DFT results

We ran r²SCAN on Ca6IrO in P-31m (remark: doubtful: the average over energy may be far from the value at the Fermi level itself, and can even change the other way) and found that its density of states within about 0.2 eV of the Fermi energy is 0.606 states/eV per atom. We ran rMS-RPBEl on Au2SnBi in P-6m2 (remark: doubtful: the average over energy may be far from the value at the Fermi level itself, and can even change the other way) and found that its density of states within about 0.2 eV of the Fermi energy is 0.408 states/eV per atom. We ran HSE on YRhC in P42/mmc (fixed YCoC cell) and found that its density of states within about 0.2 eV of the Fermi energy is 0.378 states/eV per atom, its arithmetic mean of the Voigt and Reuss shear moduli is 69.42 GPa, its Hill-averaged Young's modulus is 183.9 GPa, its elastic modulus C11 is 522.7 GPa, its elastic modulus C12 is 78.08 GPa and its elastic modulus C13 is 96.73 GPa. We ran MS2 on TiRuPd2Si5 in P3m1 and found that its density of states within about 0.2 eV of the Fermi energy is 0.384 states/eV per atom. When Au2PbSb in P4/mmm (fixed Au2SnSb cell) is calculated with PBEsol+D3(BJ), the density of states within about 0.2 eV of the Fermi energy is 0.413 states/eV per atom and the mean Fermi velocity ⟨vF⟩ is 11.79 10⁵ m/s. We ran MS0 on CoPtCu2Al4 in P4mm and found that its density of states within about 0.2 eV of the Fermi energy is 0.267 states/eV per atom, its degree of spin polarisation around EF is -5.82 % and its maximum site-projected spin moment is 0.927 μ_B. When Ti5Al2C3 in R-3m ((11-20) in-plane biaxial strain of -1%) is calculated with r²SCAN, the density of states within about 0.2 eV of the Fermi energy is 0.311 states/eV per atom, the energy relative to the unstrained structure is 3.044 meV per atom and the direction-averaged in-plane stress σip (positive for tension) is -3.793 GPa. When Co2B in I4/mcm (+1% uniaxial strain along [110], other dimensions held) is calculated with optB86b-vdW, the density of states within about 0.2 eV of the Fermi energy is 1.086 states/eV per atom, the degree of spin polarisation around EF is -49.64 % and the maximum site-projected spin moment is 0.907 μ_B. In the lab, unstrained Co2B (I4/mcm) shows an ordered moment of 0.81 μB (single crystal, for Co, magnetometry). When NiFe in Pm-3m is calculated with HISS, the density of states within about 0.2 eV of the Fermi energy is 0.639 states/eV per atom, the degree of spin polarisation around EF is -62.81 % and the maximum site-projected spin moment is 3.585 μ_B. Measurements on Fe0.5Ni0.5 (alloy, Fm-3m) find an ordered moment of 2.6 μB (for Fe, neutron diffraction and magnetometry). When MnPtPdZn in F-43m (at 4 GPa) is calculated with GGA-PBEsol, the density of states within about 0.2 eV of the Fermi energy is 0.477 states/eV per atom, the mean Fermi velocity ⟨vF⟩ is 5.645 10⁵ m/s, the degree of spin polarisation around EF is -29.84 % and the maximum site-projected spin moment is 3.587 μ_B. We ran AM05 on Sb3Al2P4As in R3m and found that its density of states within about 0.2 eV of the Fermi energy is 0.088 states/eV per atom. We ran revTPSS on LaCo2SiN in Cmcm and found that its density of states within about 0.2 eV of the Fermi energy is 1.016 states/eV per atom.